First-principles data

Calculations on zinc-blende AlP (F-43m) (-0.8% biaxial strain in the (001) plane) with DFT (r2SCAN) yield a volume of 20.3 Å³/atom.

With MACE-MPA-0 (machine-learned potential), we obtain for PdNi₃ (#65) (uniaxial strain ε = -1% along [001]) a volume of 12.1 Å³/atom.

Calculations on HfWO5 (Pm) with DFT (r2SCAN) yield a volume of 13.6 Å³/atom.

Calculations on SnPbSSe (#156) with SevenNet-l3i5 (machine-learned potential) yield a volume of 28.7 Å³/atom.

Calculations on LaPd2Ge2 (I4/mmm) with DFT (r2SCAN) yield a volume of 19.5 Å³/atom.

Calculations on Sn2HfGeSi2N8 (Pm) (-0.8% biaxial strain in the (001) plane) with PET-OMAD-S (machine-learned potential) yield a volume of 13.5 Å³/atom.

Calculations on PdIrCo₄Pt₂ (#10) with MACE-MPA-0 (machine-learned potential) yield a volume of 13.5 Å³/atom.

With DFT (r2SCAN), we obtain for Sr₃HfTiO₇ (#107) (biaxially strained by +2% in the (110) plane) a volume of 14.2 Å³/atom.

With DFT-PBEsol, we obtain for Zr₁₀AlGaSb₆ (#162) a volume of 20.6 Å³/atom.

Calculations on CdZnS₂ (#216) with Stillinger-Weber (force field) yield a volume of 22.2 Å³/atom.

Calculations on rock-salt HfN (#225) with DFT (r2SCAN) yield a volume of 11.6 Å³/atom. Experiment gives it a volume of 11.53 Å³/atom (diffraction).

Calculations on zinc-blende SiGe (biaxially strained by +0.8% in the (110) plane) with PET-MAD-S 1.6 (machine-learned potential) yield a volume of 21.6 Å³/atom.

Calculations on YSc2Al3N6 (C2) with DFT-PBEsol yield a volume of 10.4 Å³/atom.

With DFT-PBE, we obtain for AgCuSn (#107) a volume of 18.3 Å³/atom.

Calculations on ScLuAl₂O₆ (#51) (at p = 2 GPa) with DFT-PBE yield a volume of 9.8 Å³/atom.

Calculations on VCuO₄ (#74) with DFT (r2SCAN) yield a volume of 10.8 Å³/atom.

With DFT (LDA), we obtain for Zn₆SeSTe₄ (#143) a volume of 24.6 Å³/atom.

Calculations on CuGaI4 (P2/m) (at 4.5 GPa) with PBE+D3(BJ) yield a volume of 26.7 Å³/atom. As measured, CuGaI4 (I-4) at ambient pressure has a volume of 35.91 Å³/atom (diffraction).

With MACE-MPA-0 (machine-learned potential), we obtain for Na₃FeO₄ (#31) (biaxially strained by -0.8% in the (001) plane) a volume of 13.2 Å³/atom.

With MACE-MPA-0 (machine-learned potential), we obtain for TiBiFe₂O₆ (#146) a volume of 12.2 Å³/atom.

With DFT (r2SCAN), we obtain for ZnCd₃S₄ (#6) (ordered, space group P1, 42% unlike pairs) a volume of 23.9 Å³/atom.

Calculations on V2SeS (Pmmn) (-0.8% biaxial strain in the (010) plane) with PET-OMAD-S (machine-learned potential) yield a volume of 13.9 Å³/atom.

Calculations on zinc-blende GaN (uniaxial strain ε = +1.5% along [111]) with Tersoff (force field) yield a volume of 11.5 Å³/atom. As measured, unstrained GaN (P63mc) has a volume of 11.52 Å³/atom (diffraction).

With PET-OMat-S (machine-learned potential), we obtain for PtNi3 (Pmmm) (+0.8% uniaxial strain along [010]) a volume of 12.2 Å³/atom.

With MACE-MPA-0 (machine-learned potential), we obtain for FeCoNiAl (#99) a volume of 11.8 Å³/atom.

Calculations on TiSiCSn (#25) with rev-vdW-DF2 yield a volume of 17.4 Å³/atom.

With DFT-PBE, we obtain for BaCO₃ (#62) a volume of 17.4 Å³/atom. Experimentally, it has a volume of 15.22 Å³/atom (diffraction).

With DFT-PBEsol, we obtain for SiTeH2 (P4/mmm) a volume of 15.4 Å³/atom.

With PBE+D3(BJ), we obtain for Cs₂Ag₂Br₃Cl₃ (#42) a volume of 30.0 Å³/atom.

With vdW-DF-cx, we obtain for ScInSiS (#156) a volume of 24.3 Å³/atom.

Calculations on Li₂TaNbO₆ (#148) with SevenNet-l3i5 (machine-learned potential) yield a volume of 11.0 Å³/atom.

With DFT-PBE, we obtain for Ga₅AlN₅P (#8) a volume of 12.9 Å³/atom.